[PBE0] SrCaNBr [P-3m1, no. 164], cell parameters taken from SrCaNI: computed VBM–CBM gap = 3.3 eV
[r2SCAN] SrLa2Ag [P4mm] (remark: doubtful): average Fermi velocity = 2.577 10⁵ m/s
[r2SCAN] Li2BaBiP [I4mm, no. 107]: heat of formation = -0.8 eV per atom
[PBEsol] Z-phase NbCrN, -1% [001] uniaxial strain: cell volume per atom = 11 Å^3/atom; vs experimental value: unstrained NbCrN (P4/nmm): volume = 11.36 Å³/atom (diffraction)
[PET-OMAD-S (machine-learned potential)] HfSi2GeO8 [Cmm2, no. 35]: lowest optical-branch frequency at the BZ center (negative for an imaginary mode) = 46.66 cm⁻¹
[r2SCAN] HfTiNi2Ge4 [P4mm, no. 99] (remark: doubtful: the cells may be in different spin or electronic states, so their differences needn't come from the stated change): density of states within about 0.2 eV of the Fermi energy = 0.658 states/eV per atom
[PBEsol] Rb5CuO2Te [P4/mmm]: isotropic shear modulus μ (Hill approximation) = 9.38 GPa, VRH Young's modulus = 24.67 GPa, single-crystal elastic constant C11 = 40.48 GPa, single-crystal elastic constant C12 = 8.82 GPa, single-crystal elastic constant C13 = 14.21 GPa
[vdW-DF2] VCr3 [Fm-3m]: heat of formation = -0.1 eV per atom
[PBEsol] InAl [Cmcm] (remark: doubtful): density of states within about 0.2 eV of the Fermi energy = 0.396 states/eV per atom
[PBEsol] Ca3SiO5 [P-43m, no. 215]: isotropic shear modulus μ (Hill approximation) = 43.59 GPa, VRH Young's modulus = 115.4 GPa, single-crystal elastic constant C11 = 144.9 GPa, single-crystal elastic constant C12 = 91.15 GPa, single-crystal elastic constant C44 = 60.24 GPa; vs experimental value: Ca3SiO5 (phase not stated): Young's modulus = 135 GPa
[AM05] LaPdGe2Si [I4mm] (remark: without LO-TO splitting): highest-frequency Γ mode without LO–TO splitting = 353 cm⁻¹
[r2SCAN] Ba3TiSe5 [I4/mcm, no. 140], cell parameters taken from Ba3SiSe5 (remark: without LO-TO splitting): highest-frequency Γ mode without LO–TO splitting = 378 cm⁻¹